At the LDA level, MoPtGa [Cmmm] (-1% uniaxial strain along [100]) shows a density of states within about 0.2 eV of the Fermi level of 0.565 states/eV per atom. At the HSE06 level, ordered Nb₀.₇₅Ta₀.₂₅Ru [P4/mmm, #123] shows a density of states within about 0.2 eV of the Fermi level of 0.666 states/eV per atom, a shear modulus (Hill average) of 87.85 GPa, a Young's modulus (Hill average) of 236.4 GPa, an elastic constant C11 of 465.2 GPa, an elastic constant C12 of 146.3 GPa and an elastic constant C13 of 179.4 GPa. According to vdW-DF-C09, YSc2Pd3 [P4/mmm] has a density of states within about 0.2 eV of the Fermi level of 0.688 states/eV per atom. According to r2SCAN, the zirconium titanium boride Zr₂Ti₂B₃ [C2/m, #12] has a density of states within about 0.2 eV of the Fermi level of 0.819 states/eV per atom. At the rSCAN level, Ba₂Au₅Sb₂As [P4̄m2, #115] (remark: doubtful) shows a density of states within about 0.2 eV of the Fermi level of 0.268 states/eV per atom. According to optPBE-vdW, NiAg₂Cu₄ intermetallic [R3m, #160] has a density of states within about 0.2 eV of the Fermi level of 0.434 states/eV per atom. According to LDA, ordered Hf₀.₅Zr₀.₅B [P4/mmm, #123] has a density of states within about 0.2 eV of the Fermi level of 0.581 states/eV per atom and a mean Fermi velocity of 6.450 10⁵ m/s. According to LAK, Sc₃Ni₂Cd intermetallic [P4/mmm, #123] has a density of states within about 0.2 eV of the Fermi level of 0.694 states/eV per atom. At the HSE06 level, Co [Fm-3m] (-2% uniaxial strain along [001]) shows a density of states within about 0.2 eV of the Fermi level of 0.431 states/eV per atom, a spin polarisation near the Fermi level of -54.03 % and a largest spin moment on one atom of 1.976 μB. As measured, Co (cubic close-packed (fcc), nanocrystalline, Fm-3m) has an ordered moment of 1.8 μB (film, 21.6 nm, for Co, 300 K, SQUID magnetometry). According to BLYP, Cu₃AgIn₅ intermetallic [I4̄m2, #119] has a density of states within about 0.2 eV of the Fermi level of 0.327 states/eV per atom. According to r2SCAN, SnCdTeSe [P4/mmm, #123] (3 GPa) has a density of states within about 0.2 eV of the Fermi level of 0.154 states/eV per atom and a mean Fermi velocity of 8.122 10⁵ m/s. At the PBEsol+SOC level, the manganese iron germanide MnFeGe [P6₃/mmc, #194] (3 GPa) shows a density of states within about 0.2 eV of the Fermi level of 0.744 states/eV per atom, a largest spin moment on one atom of 2.232 μB and a largest orbital moment on one atom, in size of 0.017 μB.